Simulation summary

Compound & Space group & System & Method & Remark & Result & measured \\
\hline
B19 AuTi & No. 51 & - & optPBE-vdW & - & density of states within about 0.4 eV of the Fermi level 0.990 states/eV per atom; spin polarisation near the Fermi level 14.59 %; largest spin moment on one atom 0.719 μB & ordered moment 0.15 μB (orthorhombic Pmma, for Ti, neutron diffraction) \\
Ba2Au5Ag5 & Pmmm & Ca substituting for Ba (next to 12 Ag and 6 Au), 1 in 4 & HSE & doubtful: it includes the strain energy of another functional's geometry & substitution energy 0.0 eV & - \\
CN₃Nb₂Ta₆ & No. 10 & neutral tantalum monovacancy (site 3 of 3), cell size N_atoms = 24 & r²SCAN & - & mean outward shift of the defect site's first shell of neighbours 0.036 Å; largest shift of a host atom 0.081 Å & - \\
permingeatite (Cu₃SbSe₄) & - & silicon dopant on a copper site (site 2 of 2), 1 of 24 replaced & WC & - & density of states within about 0.4 eV of the Fermi level 0.407 states/eV per atom & - \\
Pd4Au4Ag & I4/mmm & - & r²SCAN & - & volume 16 Å³ per atom & - \\
ordered In₂.₅Al₀.₅N₂As & No. 156 & cadmium dopant on an indium site (site 1 of 5), 1 of 15 replaced & PET-MAD-S 1.6 (machine-learned potential) & - & substitution energy 0.1 eV & - \\
CsHO & No. 36 & - & GGA-PBEsol & - & volume 18 Å³ per atom & - \\
CoGe₂PdSi₂ (112̄0) & No. 160 & thickness t = 4.0 Å & r²SCAN+rVV10 & - & surface energy 1.3 J/m² & - \\